DFT results

NiCoIrMo in Pmmm, using the NbIrCoNi cell parameters by DFT-PBEsol → net magnetic moment 0.00 μB/atom
Ga₃As₂Sb in P3m1, (0001) in-plane biaxial strain of +2%, no out-of-plane cell relaxation by DFT-PBE → energy relative to the unstrained cell 7.616 meV/atom, mean in-plane stress, positive in tension 2.407 GPa
LaTaO₄ (lanthanum tantalate) in P2/c by DFT-PBE → mean distance from the La site to its 8 nearest neighbours 2.527 Å
SnZrSr₂O₆ in I4/m by HSE06@PBE → calculated band gap 6.04 eV
ZrNBr (zirconium nitride bromide), 2D sheet by DFT-HSE06 → ionization energy 6.90 eV
HfSiO4 in P-3m1 by DFT-PBE → mean electron effective mass 0.78 m_e
NbS₂ (niobium disulphide), 2D sheet by DFT-r2SCAN → work function 6.19 eV
PtPdSi₂ in P2₁/m by DFT (LDA) → density of states within about 0.2 eV of the Fermi level 0.251 states/eV per atom
In₃YN₄ in Pm3̄m by SevenNet-0 (machine-learned potential) → volume 13.6 Å³/atom
PVTe₄ in Cmmm, under 0.5 GPa pressure by SevenNet-l3i5 (machine-learned potential) → volume 27.6 Å³/atom
M-yttrium tantalate in C2/c by PBE0@PBE → calculated smallest direct gap 6.750 eV; vs measured: band gap 5.0 eV (transmittance)
AlTaO4 in P-4m2 by HSE06@PBE → calculated smallest direct gap 4.939 eV
Hf₃CaBa₂O₉ in Amm2 by GLLB-SC → calculated band gap 6.67 eV
Ga₂InSc₃N₆ in P3m1, biaxial ε_∥ = -1.2%, (0001) plane by DFT-PBEsol → volume 10.6 Å³/atom
InGa₂N₃ in P3̄m1 by DFT-PBEsol → bulk modulus 209 GPa
ordered Sc₀.₅In₀.₅N in Amm2 by DFT-PBE → lattice constant a 4.610 Å, lattice constant b 4.611 Å, lattice constant c 13.84 Å, density 6.358 g/cm³, mean distance to the nearest neighbour 2.263 Å
Ni₂PtPdSi₄ in Pm, uniaxial strain ∥ [010]: +4.5%, transverse dimensions constant by DFT-r2SCAN → density of states within about 0.2 eV of the Fermi level 0.252 states/eV per atom, energy relative to the unstrained cell 18.38 meV/atom, uniaxial stress, positive in tension 9.496 GPa
In₆Se₅S in Cm by PBE+D3 (remark: doubtful: it includes the strain energy of another functional's geometry) → formation energy -0.54 eV/atom
FeCoPtNi in Pmmm by DFT-PBE → lattice constant a 3.637 Å, lattice constant b 3.654 Å, lattice constant c 3.742 Å, density 12.30 g/cm³, mean distance to the nearest neighbour 2.578 Å, shortest distance from Co to its first shell of neighbours 2.578 Å
PbTiCa₂O₆ in P4/mmm by DFT-PBE (remark: doubtful: the gap is so narrow that the bands may be inverted) → hole mass (harmonic mean over directions) 0.536 m_e
ordered Ge₀.₅Si₀.₅O₂ in Cmmm, -2% strain applied along the [001] axis by DFT-PBEsol → energy relative to the unstrained cell 5.824 meV/atom, uniaxial stress, positive in tension -10.70 GPa
ordered Sn₀.₁₂₅Ge₀.₆₂₅Si₀.₂₅ in R3m, biaxial ε_∥ = +0.75%, (0001) plane by DFT-PBE → volume 24.6 Å³/atom
Au3In3N2Bi2 in P4mm by DFT-PBEsol → density of states within about 0.2 eV of the Fermi level 0.428 states/eV per atom
TiSiO₄ (titanium orthosilicate) in I4̄ by DFT-r2SCAN (remark: doubtful) → mean electron effective mass 3.89 m_e